DFT results

Within LDA, Ni₂Cl₃Br (space group #12) (+3% biaxial strain in the (001) plane) is found to have a hole effective mass mh* harmonically averaged over directions of 1.136 mₑ and a largest on-site spin moment of 1.406 μB.
Within rev-vdW-DF2, GeBiSbTe4 (space group R3m) (+2.4% uniaxial strain along [1-100], other dimensions held) is found to have an average distance from each atom to its closest neighbor of 3.031 Å, a shortest Bi nearest-neighbour distance of 3.098 Å and a maximum distance from Bi to its first-shell neighbors of 3.249 Å.
AlBNP (space group #156) (-1% biaxial strain in the (0001) plane) was studied in PBE, where its softest optical mode frequency at q = 0 (negative if unstable) equals 185.4 cm-1, its direction-averaged optical dielectric constant equals 7.370 and its directionally averaged long-wavelength refractive index equals 2.715.
WMoSe₄ (space group #187) (-0.75% uniaxial strain along [0001]) was studied in PBE+D3(BJ), where its softest optical mode frequency at q = 0 (negative if unstable) equals 30.01 cm-1.
HgAgO (space group #216) was studied in RPBE, where its cell volume per atom equals 18.1 Å^3/atom.
Cu2InGaO4 (space group P-3m1) was studied in PBE0, where its calculated energy band gap equals 2.43 eV.
CaMg₂Sb₂ (space group #164) was studied in PBE, where its θD from elastic constants equals 279.9 K.
Within MS2, InGaBi₂ (space group #123) (+4.5% biaxial strain in the (001) plane, other dimensions held) is found to have a density of states within about 0.2 eV of the Fermi energy of 0.589 states/eV per atom and an average electron speed at the Fermi level of 8.540 10⁵ m/s.
tetragonal PbTiO3 (space group P4mm) was studied in LDA, where its softest optical mode frequency at q = 0 (negative if unstable) equals 78.74 cm-1.
Within PBEsol, aluminium orthophosphate (space group #82) is found to have a cell volume per atom of 15.8 Å^3/atom. Experimentally, AlPO4 (P3121) has a volume of 12.89 Å³/atom (diffraction).
zinc-blende gallium mononitride was studied in RPBE+D3, where its Vickers hardness predicted by an empirical model equals 14.04 GPa, its longitudinal sound speed in the polycrystalline material equals 7.277 km s⁻¹, its S-wave velocity of the polycrystalline material equals 4.023 km s⁻¹ and its θD from elastic constants equals 581.3 K. Experiment gives it a Knoop hardness of 1830 kgf/mm² (zincblende). Experiment gives GaN (P63mc) a transverse speed of sound of 4.44 km/s (from the single-crystal elastic constants) and a Debye temperature of 600 K (298 K). Experiment gives GaN (wurtzite, P63mc) a longitudinal speed of sound of 8 km/s.
Within r2SCAN, ZrTiPdSi₃ (space group #38) is found to have a density of states within about 0.2 eV of the Fermi energy of 0.645 states/eV per atom.
Within PBE, Ni₃Cu₃Sn₂ (space group #38) is found to have a cell parameter a of 4.308 Å, a b of 5.450 Å, a unit cell dimension c of 9.358 Å, a D_calc of 9.133 g/cm³, an average distance from each atom to its closest neighbor of 2.583 Å and a shortest Ni nearest-neighbour distance of 2.575 Å.
Within PET-OMAD-S (machine-learned potential), Ti3Mo5CN7 (space group Cm) (+1.2% biaxial strain in the (010) plane) is found to have a cell volume per atom of 9.9 Å^3/atom.
MnBi₂SnO₆ (space group #8) was studied in PBE, where its density of states within about 0.2 eV of the Fermi energy equals 0.103 states/eV per atom, its spin polarisation in the vicinity of the Fermi level equals 16.96 % and its largest on-site spin moment equals 3.776 μB.
WMo₂ReS₈ (space group #156) (-2% biaxial strain in the (0001) plane) was studied in optB88-vdW, where its calculated energy band gap equals 0.00 eV.
GaAlP₂ (space group #8) (+2.4% uniaxial strain along [010]) was studied in GFN1-xTB (tight binding), where its cell volume per atom equals 22.2 Å^3/atom.
Within MACE-MPA-0 (machine-learned potential), Cu₂OSe (space group #187) (remark: without LO-TO splitting) is found to have a highest Γ-point phonon frequency of 542 cm-1.
Within LDA, a sheet of WMoS4 is found to have an IP of 6.04 eV.
Within rev-vdW-DF2, ScBN2 (space group P-6m2) is found to have a cell volume per atom of 14.2 Å^3/atom.
Within SCAN, a sheet of GaS is found to have an IP of 6.47 eV.
TiPt₃Si₃Ge (space group #6) was studied in MACE-MPA-0 (machine-learned potential), where its cell volume per atom equals 15.6 Å^3/atom.
Within AM05, Fe₄C (space group #215) (on the lattice of Fe4N) is found to have a magnetization M of 1.66 μB/atom.
Within PBE+D3(BJ), beta-trigermanium tetranitride (remark: doubtful: it includes the strain energy of another functional's geometry) is found to have a formation energy of -0.13 eV/atom. In experiments on Ge3N4 (phase not stated), the formation enthalpy is -0.0917 eV/atom (298 K).